DFT results

compound	symmetry	case	functional	remark	result	measured
Al2PSb	P3m1	(11-20) surface, 8.2 Å film	PBEsol	-	surface energy 0.54 J m⁻²	-
Ca6SnPbO2	Fm-3m	-	r2SCAN	-	compression modulus 59 GPa	-
BaAg₂SnS₄	I222	(001)-oriented surface, 4.2 Å thin film	PBE	-	ionization potential 5.72 eV	-
SnGeSeTe	P4mm	(110) surface, 8.9 Å film	TPSS	-	ionization potential 4.37 eV	-
Cs₃CoF₆	Fm3̄m	(110)-oriented surface, 6.8 Å thin film	r2SCAN	not the ground state	E_vac − E_CBM 3.90 eV	-
WMoS₃Se	Cm	free-standing 2D crystal, 1L nanosheet	PBE	doubtful	E_vac − E_CBM 3.94 eV	-
8H-ZnS	-	Sb-for-S substitution (Sb_S) (site 4 of 4), 1/24 substitution	PBEsol	doubtful: the moment doesn't fit the electron count, so bands are partly filled on this k-mesh	total magnetic moment per cell 0.751 Bohr magnetons; largest local spin magnetic moment μ_spin 0.168 Bohr magnetons	-
MgCdSn₂O₆	R3	Au-for-Mg substitution (Au_Mg), 1/4 substitution	LDA	-	total magnetic moment per cell 1 Bohr magnetons; largest local spin magnetic moment μ_spin 0.483 Bohr magnetons	-
MoWTe₄	C2/m	free-standing 2D crystal, 1L nanosheet	PBE0@PBE	-	ionization potential 5.27 eV	-
GaAl₄P₅	Imm2	(100)-oriented surface, 7.7 Å thin film	r2SCAN	doubtful: it includes the strain energy of another functional's geometry	surface energy 1.01 J m⁻²	-
Zr₆CN₅	P3̄m1	-	AM05	-	E_form -1.71 eV atom⁻¹	-
NbWMo₂S₈	Pmm2	neutral interstitial H (Hᵢ), 24 atoms per supercell	GFN1-xTB (tight binding)	-	average DOS within approximately ±0.4 eV of the Fermi level 0.287 states/eV per atom	-
Mo₂S₃Se	P3m1	-	HSE06@PBE	-	theoretical largest energy gap near the Fermi level 1.220 eV; theoretical ε(lowest unoccupied) − ε(highest occupied) 1.220 eV	Mo2S3Se (alloy, P63/mmc): optical gap = 1.79 eV (1 layer, photoluminescence)
Pb₂HfTiO₆	Amm2	-	PBEsol	-	lattice parameter a 7.922 Å; unit cell dimension b 5.733 Å; unit-cell edge length c 5.874 Å	-
LuOBiS₂	P4/nmm	free-standing 2D crystal, 1L nanosheet	PBE+D3(BJ)	-	E_vac − E_CBM 4.04 eV	-
orthorhombic CsPbBr₃	Pnma	(010)-oriented surface, 6.8 Å thin film	PBE+D3	doubtful: it includes the strain energy of another functional's geometry	surface energy 0.28 J m⁻²	-
half-Heusler LuNiSb	F4̄3m	(110)-oriented surface, 6.6 Å thin film	PBEsol	-	surface energy 1.53 J m⁻²	-
CdZnSiO₄	I2₁2₁2₁	-	LDA	doubtful: it includes the strain energy of another functional's geometry	E_form -2.21 eV atom⁻¹	-
Au₂SnS₃	Cc	neutral missing Au atom (v_Au) (site 2 of 2), supercell size: 36 atoms, reference: pure elements	r2SCAN	-	E_f 1.12 eV	-
vacancy-ordered double perovskite Cs₂SnCl₆	Fm3̄m	-	PBEsol	-	compression modulus 11 GPa	-
NiAg	-	film with its surfaces parallel to the (110) planes, with a thickness of about 8 Å	PBEsol	-	magnetic moment 0.19 μB per atom	-
Li₂HfO₃	C2/m	(100)-oriented surface, 14.0 Å thin film	HSE06@PBE	-	E_vac − E_CBM 1.13 eV	-
Pb₃Sn₂S₄Se	R3m	-	PET-MAD-S 1.6 (machine-learned potential)	-	volume 26.5 A^3/atom	-
PtSSe	P3m1	N-for-S substitution (N_S) (site 4 of 4), N doping level: 8.33%	rev-vdW-DF2	-	lattice parameter a 3.662 Å; unit-cell edge length c 19.56 Å; ⟨d⟩ from the doped site to its 3 NNs 2.205 Å; relative change in mean atomic volume -1.891 %	-
CuAu-ordered Ga₂PAs	-	-	GFN1-xTB (tight binding)	-	volume 23.2 A^3/atom	-
Mg₂Sn₂SiGeO₁₀	Cm	-	LDA	doubtful: it includes the strain energy of another functional's geometry	mixing energy relative to MgSnGeO₅ and MgSnSiO₅ in the Amm2 structure 1.184 meV atom⁻¹	-
BiSbSTe₂	R3m	free-standing 2D crystal, 1L nanosheet	LDA+SOC	-	harmonic mean of the directional hole effective masses 0.237 m_0	-
CuPt-ordered InGaAs2	R3m	-	HSEsol	doubtful: the result may owe much to the strain of another method's geometry	theoretical Eg 0.16 eV	Ga0.5In0.5As (alloy, F-43m): band gap = 0.72 eV (polycrystal, 300 K, direct, n = 5e16 to 2.5e18 cm-3, photoconductivity)
Ca₂SnO₄	Pbam	(010)-oriented surface, 9.7 Å thin film	PBEsol	-	ionization potential 5.21 eV	-
Co₄GeSi₃	R3	neutral Si on the Co site (Si_Co) (next to 6 Co, 1 Ge and 6 Si), 32 atoms per supercell	PBE	-	average displacement of first-nearest-neighbor atoms away from the defect site 0.018 Å; displacement d_max of the most displaced host atom 0.193 Å	-
Hg₃Zn₃Te₂SSe₃	P31m	-	PET-OMAD-S+D3(BJ) (machine-learned potential)	-	E_form -0.29 eV atom⁻¹	-
Al8Se7S	Pm	Sb substituting for Se (site 5 of 7), 1 in 14	MACE-MPA-0+D3(BJ) (machine-learned potential)	-	energy of substitution 2.33 eV	-